PBEsol gives Na2BaPtO4 [I-4m2] a minimum optical phonon frequency ω_min at the Γ point (imaginary modes negative) of 45.01 cm^-1. PBEsol gives B19 TiPd [Pmma] (+1.2% biaxial strain in the (100) plane) a minimum optical phonon frequency ω_min at the Γ point (imaginary modes negative) of 76.81 cm^-1. PBEsol predicts that α-SnS (+1.2% biaxial strain parallel to (010)) (remark: doubtful: it relaxed to a cell whose proportions differ from the given one's by over 8%) has a minimum optical phonon frequency ω_min at the Γ point (imaginary modes negative) of 37.06 cm^-1, an average lattice thermal conductivity at 300 K of 1.972 W/m·K and a mean phonon thermal conductivity κ_ph at 300 K, excluding phonon-isotope scattering of 2.008 W/m·K. As measured, unstrained SnS (Pnma) has a thermal conductivity of 2.42 W/(m K) (single crystal, 300 K, light flash and DSC). SevenNet-l3i5+D3(BJ) (machine-learned potential) gives ordered Rb0.6Na0.4I [#71] a minimum optical phonon frequency ω_min at the Γ point (imaginary modes negative) of 20.38 cm^-1. PBEsol gives RbLiZnS2 [#15] ((100) in-plane biaxial strain of +4.5%, no out-of-plane cell relaxation) a minimum optical phonon frequency ω_min at the Γ point (imaginary modes negative) of 38.84 cm^-1, an average electronic part of the relative permittivity of 4.359 and an orientationally averaged refractive index in the long-wavelength limit of 2.088. PET-MAD-S 1.6 (machine-learned potential) gives HfZr3Ga4Sb4 [I4mm] a minimum optical phonon frequency ω_min at the Γ point (imaginary modes negative) of 69.61 cm^-1. PBEsol gives Ru3PtAl4 [#47] a minimum optical phonon frequency ω_min at the Γ point (imaginary modes negative) of 101.8 cm^-1. r2SCAN gives Sn2HfSiO8 [#65] a minimum optical phonon frequency ω_min at the Γ point (imaginary modes negative) of 79.03 cm^-1, an average lattice thermal conductivity at 300 K of 13.63 W/m·K and a mean phonon thermal conductivity κ_ph at 300 K, excluding phonon-isotope scattering of 13.84 W/m·K. r2SCAN+rVV10 predicts that ScInSb2S6 [R3m] (+1.5% biaxial strain in the (0001) plane) has a minimum optical phonon frequency ω_min at the Γ point (imaginary modes negative) of 19.37 cm^-1. HSE06+D3 predicts that HfSeH2 [#166] (-1% biaxial strain parallel to (0001)) has a minimum optical phonon frequency ω_min at the Γ point (imaginary modes negative) of 46.50 cm^-1. PET-MAD-S 1.6 (machine-learned potential) predicts that InGaBAs3 [#44] has a minimum optical phonon frequency ω_min at the Γ point (imaginary modes negative) of 59.58 cm^-1, an average lattice thermal conductivity at 300 K of 17.53 W/m·K and a mean phonon thermal conductivity κ_ph at 300 K, excluding phonon-isotope scattering of 17.79 W/m·K. LDA predicts that Cd2SnPbPSb3 [#1] has a minimum optical phonon frequency ω_min at the Γ point (imaginary modes negative) of 34.97 cm^-1. r2SCAN predicts that La3LuO6 [#156] (under uniaxial strain of +3.6% in the [0001] direction, other dimensions fixed) has a minimum optical phonon frequency ω_min at the Γ point (imaginary modes negative) of 48.47 cm^-1, an average electronic part of the relative permittivity of 4.359, an orientationally averaged refractive index in the long-wavelength limit of 2.088 and a birefringence (n_e − n_o) of -0.049. rVV10 gives 1T-SnSe2 [P-3m1] (remark: doubtful: it relaxed to a cell whose proportions differ from the given one's by over 8%) a minimum optical phonon frequency ω_min at the Γ point (imaginary modes negative) of 118.0 cm^-1. r2SCAN gives GaAl3BAs5 [#160] (-2.25% biaxial strain parallel to (0001)) a minimum optical phonon frequency ω_min at the Γ point (imaginary modes negative) of 51.17 cm^-1. MACE-MPA-0 (machine-learned potential) gives ThCr2Si2-type LaCo2P2 (under 4 GPa pressure) a minimum optical phonon frequency ω_min at the Γ point (imaginary modes negative) of 115.0 cm^-1.